First-principles data

Calculations on Co4Al3 (I4/mmm) with PBEsol (remark: doubtful) yield a net spin moment of 0.67 Bohr magnetons per atom. With LDA+U, we obtain for Cu2MnCl4 (I-4) a highest spin magnetic moment among all atomic sites of 4.533 Bohr magnetons. Calculations on Ta2NbMoSe8 (Pmm2) with rev-vdW-DF2 yield a cell volume per atom of 21.7 Å³/atom. With PBEsol, we obtain for Hf2Ti3CN4 (I4mm) an a of 3.083 angstrom, a unit-cell edge length c of 21.84 angstrom, a ρ_calc of 9.095 g/cm3, an average nearest-neighbor distance ⟨d_NN⟩ of 2.110 angstrom, a shortest C–neighbor distance in the first coordination shell of 2.092 angstrom and a longest C bond length in the first coordination shell of 2.191 angstrom. Calculations on Ni5Cu (P-6m2) (-0.75% biaxial strain in the (0001) plane) with r2SCAN yield an electronic DOS in a window of about ±0.2 eV centered on the Fermi energy of 1.225 states/eV per atom, a spin polarization near the Fermi level of -76.14 %, a highest spin magnetic moment among all atomic sites of 0.769 Bohr magnetons, an orbital magnetic moment of the most magnetic element of 0.052 Bohr magnetons, an energy relative to the unstrained structure of 1.753 meV per atom and a mean biaxial stress (tension positive) of -3.345 GPa. Calculations on CsCrTe2 (R3m) with PBEsol (remark: without LO-TO splitting) yield a top zone-centre optical mode of 217 1/cm. With PET-OMat-S+D3(BJ) (machine-learned potential), we obtain for HgO (P3221) (+1.5% biaxial strain in the (10-10) plane) a cell volume per atom of 17.2 Å³/atom. When unstrained HgO (Imm2) is measured, the volume is 16.13 Å³/atom (diffraction). With r²SCANh, we obtain for In2Ga3Al3As8 (P3m1) a theoretical E_g (direct) of 1.257 eV. Calculations on CaYAg2Ga4 (Amm2) (-1.5% uniaxial strain along [100]) with r2SCAN yield a longest Y bond length in the first coordination shell of 3.827 angstrom and a mean transverse strain ε_trans of 0.390 %. With GAM, we obtain for Cr3Au5 (Cmmm) (at 6 GPa) (remark: not the ground state) an electronic DOS in a window of about ±0.2 eV centered on the Fermi energy of 0.481 states/eV per atom, a spin polarization near the Fermi level of 20.12 % and a highest spin magnetic moment among all atomic sites of 3.759 Bohr magnetons. Calculations on ZrV2N (Cmmm) with r2SCAN yield a frequency of the lowest Γ-point optical mode (negative values denote imaginary frequencies) of 159.7 1/cm. Calculations on MgPt2Ni (P4/mmm) (spins ferromagnetic) with HSEsol yield a theoretical bandgap of 0.00 eV. With mBEEF, we obtain for SnSiAs2 (I-42d) an electronic DOS in a window of about ±0.2 eV centered on the Fermi energy of 0.116 states/eV per atom. With PET-OMat-S (machine-learned potential), we obtain for NaCl-type SnTe (+1.5% uniaxial strain along [111]) an energy relative to the unstrained structure of 0.692 meV per atom and a σ (uniaxial, tension positive) of 0.448 GPa. Calculations on Zn4NiMnGa2 (P4/mmm) with PBEsol (remark: not the ground state) yield a formation energy from the elements of 0.06 eV per atom. With r²SCAN+rVV10, we obtain for Pt3ZrTeSe7 (P3m1) (at 2 GPa) an electronic DOS in a window of about ±0.4 eV centered on the Fermi energy of 0.271 states/eV per atom. With HSE06, we obtain for Y2S3 (P21/m) a theoretical E_g (direct) of 2.459 eV. Experiment gives Y2S3 (monoclinic, P21/m) a band gap of 2.58 eV. With r2SCAN, we obtain for CaAuIn (Pnma) (at 4 GPa) an electronic DOS in a window of about ±0.4 eV centered on the Fermi energy of 0.400 states/eV per atom. With r²SCAN+SOC, we obtain for ScRh4Al3 (R-3m) (on the lattice of ScRh4Ga3) an electronic DOS in a window of about ±0.2 eV centered on the Fermi energy of 0.251 states/eV per atom. With N12, we obtain for Y3Ni (Cmcm) a cell volume per atom of 25.8 Å³/atom. Calculations on TiWMn4 (F-43m) with r2SCAN yield an a of 6.649 angstrom, a ρ_calc of 10.20 g/cm3 and an average nearest-neighbor distance ⟨d_NN⟩ of 2.473 angstrom. With HSE06, we obtain for Na5H4F (R-3m) (-1% biaxial strain in the (0001) plane) an a of 3.337 angstrom, a unit-cell edge length c of 41.47 angstrom, a ρ_calc of 1.719 g/cm3, an average nearest-neighbor distance ⟨d_NN⟩ of 2.368 angstrom, a shortest H–neighbor distance in the first coordination shell of 2.377 angstrom and a longest H bond length in the first coordination shell of 2.379 angstrom. With PBEsol, we obtain for Bi5SnS5 (C2/m) an electronic DOS in a window of about ±0.4 eV centered on the Fermi energy of 0.382 states/eV per atom. With N12, we obtain for CuPbF6 (P3) a net spin moment of 0.10 Bohr magnetons per atom.